First-principles data

compound, symmetry, case, method, remark, result, measured
Mn2AgZn, P4/mmm, -, revTPSS, not the ground state, magnetic moment 1.81 μB per atom, -
BaSrHfSnO6, F-43m, -, PBEsol, -, calculated band gap 3.89 eV, -
Y3InP4, Pm-3m, -, PET-MAD-S 1.6 (machine-learned potential), -, formation energy -1.38 eV per atom, -
NiIrCl6, C2, uniaxially strained by -4.5% along [100], PBE+D3(BJ), -, volume 21.1 Å³ per atom, -
EuGa2S2Se2, Pm, (001) plane strained biaxially by +1.5%, PBE, -, volume 25.9 Å³ per atom, -
WVF6Cl2, Fm-3m, -, PET-OMat-S (machine-learned potential), -, volume 15.2 Å³ per atom, -
ordered Mg0.75Cd0.25F2, Cmcm, -, SevenNet-l3i5 (machine-learned potential), -, volume 12.5 Å³ per atom, -
Hf3Zr2N5, R-3m, -, WC, -, density of states within about 0.2 eV of the Fermi level 0.311 states/eV per atom, -
cubic perovskite CsCdF3, Pm-3m, -1% uniaxial strain along [110], PBE0@PBE, -, calculated smallest direct gap 7.485 eV, -
ordered Ba0.5Sr0.5ZrO3, Fm-3m, -, PBEsol, -, volume 14.4 Å³ per atom, -
Ti4NbN5, C2/m, -, PBE, -, density of states within about 0.2 eV of the Fermi level 0.435 states/eV per atom, -
SiO2, Cmcm, "+1% (100) biaxial strain, out-of-plane dimension fixed", r2SCAN, -, electron effective mass 0.62 electron masses, "SiO2 (amorphous): electron mass = 0.5 m_e (film, tunnelling effective mass, thermally grown thin oxide, Fowler-Nordheim tunnelling)"
HfPtSSe3, P3m1, under +3% shear between [11-20] and [0001], PBE+D3(BJ), -, density of states within about 0.2 eV of the Fermi level 0.109 states/eV per atom; energy relative to the unstrained cell 1.114 meV/atom; shear stress 0.536 GPa, -
beta-Ga2O3, C2/m, (001) plane strained biaxially by +1%, HSE06@PBE, -, calculated band gap 3.50 eV, "unstrained Ga2O3 (beta, monoclinic, C2/m): band gap = 4.6 eV (powder, 300 K, diffuse reflectance)"
Ti2GaAl, Cmmm, -, PBE, -, formation energy -0.44 eV per atom, -
GaAlNAs, P3m1, -, PBE, -, density 4.559 g/cm³; mean distance to the nearest neighbour 2.115 Å; lattice constant a 3.605 Å; lattice constant c 12.01 Å; mean distance from the As site to its 4 nearest neighbours 2.384 Å, -
La3Sn7, Cmmm, -, PET-MAD-S 1.6 (machine-learned potential), -, volume 28.4 Å³ per atom, "volume = 28.15 Å³/atom (293 K, diffraction)"
Hf3CN2, P2/m, (100) plane strained biaxially by +2%, r2SCAN, -, "density of states within about 0.4 eV of the Fermi level 0.253 states/eV per atom; energy relative to the unstrained cell 16.65 meV/atom; mean in-plane stress, positive in tension 11.08 GPa", -
wurtzite InN, -, -, PBEsol, -, volume 15.4 Å³ per atom, volume = 15.39 Å³/atom (diffraction)
Ti3NbCo8, R3m, -, SevenNet-l3i5 (machine-learned potential), -, lowest optical phonon at the zone centre (negative if imaginary) 49.03 cm⁻¹, -
MgZnSe2, R-3m, +1% uniaxial strain along [0001], PBEsol, -, "energy relative to the unstrained cell 0.824 meV/atom; uniaxial stress, positive in tension 1.115 GPa", -
ordered Ga0.5Al0.5N, P3m1, at a pressure of 12 GPa, PBEsol, -, volume 10.3 Å³ per atom, -
MoO3, -, "sheet, +1% biaxial strain in its plane", PBE, -, "energy relative to the unstrained cell 1.014 meV/atom; mean in-plane stress, positive in tension 1.231 N/m", -
ordered Cd0.25Zn0.75S, Amm2, -, SevenNet-0 (machine-learned potential), -, volume 22.7 Å³ per atom, -